{"formula": "SnCl2·2H2O", "sg": "No. 14", "xc": "r2SCAN+rVV10", "remark": "without LO-TO splitting", "highest optical phonon frequency at Γ [1/cm]": 3631}
{"formula": "Ba2GaSnAs", "sg": "No. 11", "xc": "r2SCAN+rVV10", "remark": "without LO-TO splitting", "highest optical phonon frequency at Γ [1/cm]": 264}
{"formula": "K4Mn3F12", "sg": "I41/amd", "xc": "r2SCAN+U", "remark": "has imaginary modes; without LO-TO splitting", "highest optical phonon frequency at Γ [1/cm]": 613}
{"formula": "FeIn(BO3)2", "sg": "No. 148", "xc": "r2SCAN+U", "remark": "without LO-TO splitting", "highest optical phonon frequency at Γ [1/cm]": 1235}
{"formula": "Co2Te3O8", "sg": "No. 15", "expt.": "highest zone-centre phonon 756 cm⁻¹ (powder, Raman in a diamond anvil cell)", "xc": "r2SCAN+U", "remark": "without LO-TO splitting", "highest optical phonon frequency at Γ [1/cm]": 748}
{"formula": "Ca2InAlO5", "sg": "Cmc21", "xc": "r2SCAN meta-GGA", "remark": "without LO-TO splitting", "highest optical phonon frequency at Γ [1/cm]": 781}
{"formula": "La7Pd3", "sg": "No. 186", "xc": "r2SCAN meta-GGA", "remark": "without LO-TO splitting", "highest optical phonon frequency at Γ [1/cm]": 125}
{"formula": "RbNaS", "sg": "No. 129", "xc": "r2SCAN+rVV10", "remark": "without LO-TO splitting", "highest optical phonon frequency at Γ [1/cm]": 234}